Computed values

| formula | space group | case | theory | remark | result | expt. |
|---|---|---|---|---|---|---|
| tetragonal YInN2 | No. 123 | - | DFT-PBEsol | doubtful | electronic density of states near the Fermi level (within about 0.2 eV) 0.038 states/eV per atom | - |
| rhombohedral AlBAs2 | No. 160 | - | DFT (LDA) | - | lattice parameter a 3.647 angstrom; lattice parameter c 18.46 angstrom; density 4.396 g cm⁻³; average nearest-neighbor distance ⟨d_NN⟩ 2.162 angstrom; minimum distance between any two atoms 2.054 angstrom | - |
| cubic Ti (titanium) | No. 225 | (110) surface plane, t_film = 17.2 Å | SevenNet-l3i5 (machine-learned potential) | - | γ_surf 1.36 J m-2 | Ti (P63/mmc): mean surface energy = 1.7 J/m² |
| 1T-SnSe2 | P-3m1 | - | PET-OMAD-S+D3(BJ) (machine-learned potential) | doubtful: it relaxed to a cell whose proportions differ from the given one's by over 8% | volume per atom 23.3 Å³/atom | volume = 25.74 Å³/atom (diffraction) |
| G-phase Zr6Co7Al16 | - | neutral zirconium on the cobalt site (ZrCo) (site 1 of 2), supercell of 29 atoms | DFT-PBEsol | doubtful | net μ_spin per cell 0.874 Bohr magnetons | - |
| trigonal Sn3SSe2 | No. 164 | (10-10) surface plane, t_film = 3.6 Å | MACE-MPA-0 (machine-learned potential) | - | γ_surf 0.35 J m-2 | - |
| monoclinic In3Ga5As8 | No. 8 | - | DFT-PBE | - | volume per atom 25.9 Å³/atom | - |
| Cu2AlGaO4 | P-3m1 | (11-20) surface, 7.4 Å film | DFT-HSE06 | - | EA 3.35 eV | - |
| Ge5SiP6 | Cm | sheet, 1 layer | PBE+D3 | - | computed band gap E_g 1.70 eV | - |
| monoclinic CsSbO2 | No. 15 | (001) surface plane, t_film = 9.4 Å | DFT (LDA) | - | EA 2.30 eV | - |
| Al4As3Sb | Amm2 | Ge substituting for Sb, 16.7% Ge | DFT-PBE | - | lattice parameter a 4.089 angstrom; cell length b 8.283 angstrom; lattice parameter c 11.76 angstrom; mean dopant–neighbour distance over the 4 closest atoms 2.472 angstrom; change in average atomic volume -0.975 % | - |
| cubic CeAs (cerium monoarsenide) | No. 225 | neutral oxygen at an interstitial site (O_{i}), supercell of 32 atoms | DFT-PBEsol | - | electronic density of states near the Fermi level (within about 0.4 eV) 3.861 states/eV per atom; spin polarization P close to the Fermi level 48.85 %; largest atomic spin magnetic moment 0.477 Bohr magnetons | - |
| Al2PAs | Pm | - | PBE0 | - | computed band gap E_g 2.66 eV | - |
| tetragonal VSnO4 | No. 109 | - | DFT-r2SCAN | doubtful: it includes the strain energy of another functional's geometry | formation enthalpy -2.24 eV atom⁻¹ | - |
| 1T-TaS2 | P-3m1 | Cl substituting for S, 1 in 18 | PBE+D3(BJ) | - | lattice parameter a 3.341 angstrom; lattice parameter c 5.802 angstrom; mean dopant–neighbour distance over the 3 closest atoms 2.621 angstrom; change in average atomic volume 1.248 % | - |
| InGaO3 | R3c | Ge substituting for Ga, 1 in 8 | mBJ | - | computed maximum bandgap in the neighbourhood of the Fermi energy 3.445 eV; computed highest occupied to lowest unoccupied eigenvalue gap 0.000 eV | undoped InGaO3 (β-Ga2O3 type, C2/m): band gap = 3.3 eV (approximate) |
| w-boron nitride | - | (10-10) surface plane, t_film = 6.6 Å | DFT-PBEsol | - | E_vac − E_VBM 5.91 eV | - |
| tetragonal ZrO2 (zirconium(IV) oxide) | No. 137 | (101) surface plane, t_film = 5.9 Å | HSE06@PBE | - | E_vac − E_VBM 7.82 eV | - |
| hexagonal SiSn | No. 186 | (11-20) surface plane, slab thickness 4.2 Å, H-passivated | DFT-r2SCAN | - | EA 2.62 eV | - |
| ScNbO4 | C2/c | - | DFT-r2SCAN | doubtful | hole effective mass (harmonic mean over directions) 2.529 m_0 | - |
| monoclinic AlNbAs2Br2 | No. 6 | 2D sheet, layer number N = 1 | HSE06@PBE | doubtful | EA 4.47 eV | - |
| ZnTe (zinc telluride) | - | (110) surface plane, t_film = 8.7 Å | DFT-r2SCAN | - | computed direct band gap 2.330 eV | bulk ZnTe (F-43m): band gap = 2.2 eV (approximate) |
| rock-salt HfN | Fm-3m | neutral N vacancy, 32-atom cell, Hf-rich | DFT-PBEsol | - | defect formation energy -0.38 eV | - |
| InGaSe2 | R3m | sheet, 2 layers | DFT (LDA) | - | computed direct band gap 0.946 eV | - |